DFT results

Formula & Symmetry & Theory & Formation energy [eV per atom] & measured \\
\hline
ZrTiTe4 & C2/m, monoclinic & r²SCAN+rVV10 & -0.93 & - \\
SmHoIn2O6 & Amm2 & rev-vdW-DF2 & -2.67 & - \\
Ca2PtH5 & Cmmm & r2SCAN & -0.64 & - \\
K3Bi2O2F5 & I4/mmm, tetragonal & r2SCAN & -2.42 & - \\
CsAuCl2 & Pa-3, cubic & r2SCAN & -1.32 & - \\
MnO & Cmc2_1, orthorhombic & r²SCAN+U & -1.97 & MnO (cubic, Fm-3m): formation enthalpy -385 kJ/mol (298 K) \\
NdFeO3 & Pnma & HSE06 & -2.69 & formation enthalpy -1358 kJ/mol, or -2.814 eV/atom (298.15 K, solid-state electrochemical cells and DSC) \\
FeCoNiSi & F-43m, cubic & r2SCAN & -0.30 & - \\